Computed values

SnGe4Si (space group I-4m2, tetragonal) by LAK (remark: doubtful: it includes the strain energy of another functional's geometry) → energy of formation 0.1 eV/atom
hcp Ti by PET-MAD-S 1.6 (machine-learned potential) → volume 17 Å³/atom; vs experiment: volume = 17.66 Å³/atom (diffraction)
TiHfCP (space group P3m1, trigonal) by revTPSS → volume 14 Å³/atom
T2-MgAl2C2 (space group P-3m1), -2% uniaxial strain along [11-20] by PBEsol → mean transverse strain 0.546 %